{"formula": "hexagonal gallium mononitride", "xc": "PBE", "V/N [Å³/atom]": 12, "lab value": "volume 11.52 Å³/atom (diffraction)"}
{"formula": "TiTa", "sg": "R-3m", "xc": "SCAN", "mean density of states in a window of roughly ±0.2 eV centred on E_F [states/eV per atom]": 1.412, "⟨v_F⟩ [10⁵ m/s]": 4.364}
{"formula": "trigonal MgZn₂O₃", "sg": "No. 164", "case": "+3% (0001) biaxial strain", "xc": "PBE", "energy difference ΔE with respect to the unstrained lattice [meV atom⁻¹]": 17.00, "direction-averaged in-plane stress σ_ip (positive for tension) [GPa]": 8.691}
{"formula": "ilmenite-type lithium metatantalate", "xc": "r2SCAN", "V/N [Å³/atom]": 11, "lab value": "LiTaO3 (R3c): volume 10.56 Å³/atom (diffraction)"}
{"formula": "tetragonal Ba₂SnTiO₆", "sg": "No. 123", "case": "+3% (001) biaxial strain", "xc": "rigid-ion Morse (force field)", "lowest optical phonon frequency at Γ (imaginary shown as negative) [1/cm]": 94.28}
{"formula": "CuAlAsI", "case": "2D form, +1.2% in-plane biaxial strain", "xc": "PBEsol", "remark": "doubtful", "work function φ [eV]": 4.3}
{"formula": "ZrS2", "case": "sheet", "xc": "r2SCAN", "conduction band minimum below the vacuum level [eV]": 5.2}
{"formula": "cubic PbSrRu₂O₆", "sg": "No. 225", "case": "under 6 GPa pressure", "xc": "SCAN", "electron spin polarization in an energy window around E_F [%]": -89.02}
{"formula": "rhombohedral Ag₂TaNbO₆", "sg": "No. 146", "xc": "revPBE", "remark": "doubtful: it includes the strain energy of another functional's geometry", "formation energy from the elements [eV per atom]": -1.7}
{"formula": "Ga8P7Sb", "sg": "Cm", "case": "+1.5% uniaxial strain along [010]", "xc": "HSE06@PBE", "computed smallest valence-to-conduction band gap at the same k-point [eV]": 0.973}
{"formula": "monoclinic NbTi₃Si₃Ge", "sg": "No. 6", "case": "uniaxially strained by +1% along [100]", "xc": "PBEsol", "V/N [Å³/atom]": 15}
{"formula": "orthorhombic ditantalum pentoxide (Ta₂O₅)", "sg": "No. 65", "case": "-1.6% (001) biaxial strain", "xc": "PET-OMAD-S (machine-learned potential)", "lowest optical phonon frequency at Γ (imaginary shown as negative) [1/cm]": -45.36}
{"formula": "wurtzite aluminium antimonide", "case": "initial space group Cmc21", "xc": "PBE", "formation energy from the elements [eV per atom]": -0.2, "lab value": "AlSb (sphalerite, F-43m): formation enthalpy -12.44 kcal/mol (298 K, extrapolated from 800 K with constant ΔCp, solid-electrolyte emf)"}
{"formula": "orthorhombic antimony sesquioxide (Sb₂O₃)", "sg": "No. 43", "xc": "GLLB-SC", "directionally averaged hole effective mass (harmonic mean) [m_0]": 1.110}
{"formula": "trigonal Al₂NP", "sg": "No. 156", "case": "+1% (0001) biaxial strain", "xc": "AM05", "remark": "without LO-TO splitting", "highest Γ-point phonon frequency [1/cm]": 646}
{"formula": "zinc-blende AlP", "sg": "F-43m", "xc": "GFN1-xTB (tight binding)", "G_Hill [GPa]": 37.87, "Young's modulus (Voigt–Reuss–Hill average) [GPa]": 96.11, "single-crystal elastic constant C11 [GPa]": 102.6, "single-crystal elastic constant C12 [GPa]": 52.68, "single-crystal elastic constant C44 [GPa]": 50.12, "ν_H": 0.269}
{"formula": "K2PbO3", "sg": "Cmcm", "xc": "r2SCAN", "CBM effective mass [m_0]": 0.49}
{"formula": "BaSrZr2O6", "sg": "Amm2", "case": "+1.5% biaxial strain in the (010) plane", "xc": "PBE", "V/N [Å³/atom]": 15}
{"formula": "cubic PbSrHf₂O₆", "sg": "No. 225", "xc": "r2SCAN", "computed band gap [eV]": 3.6}
{"formula": "tetragonal Pb₂HfTiO₆", "sg": "No. 99", "xc": "r2SCAN0", "computed band gap [eV]": 3.9}
{"formula": "cubic yttrium monosilicide (YSi)", "sg": "No. 225", "xc": "PBE", "mean density of states in a window of roughly ±0.2 eV centred on E_F [states/eV per atom]": 0.892, "⟨v_F⟩ [10⁵ m/s]": 5.367, "total energy with respect to the Cmcm structure [meV atom⁻¹]": 387.4}
{"formula": "rhombohedral YSb₅O₁₂", "sg": "No. 166", "xc": "PBE", "directionally averaged hole effective mass (harmonic mean) [m_0]": 1.408}
{"formula": "tetragonal PbSn₄S₅", "sg": "No. 139", "case": "uniaxially strained by -1% along [001]", "xc": "PBEsol", "unit-cell parameter a [Å]": 4.085, "c lattice constant [Å]": 28.58, "crystallographic density D_x [g cm⁻³]": 5.865, "avg. NN distance r_NN [Å]": 2.824, "min. S–1NN distance [Å]": 2.801, "distance from S to its farthest first-shell neighbor [Å]": 2.925, "lab value": "unstrained PbSn4S5 (montesite): density 5.66 g/cm³ (natural, massive; species status uncertain)"}
{"formula": "trigonal W₂MoReS₈", "sg": "No. 156", "case": "uniaxially strained by -1.2% along [112̄0]", "xc": "PBE+D3(BJ)", "mean ε_trans [%]": 0.204}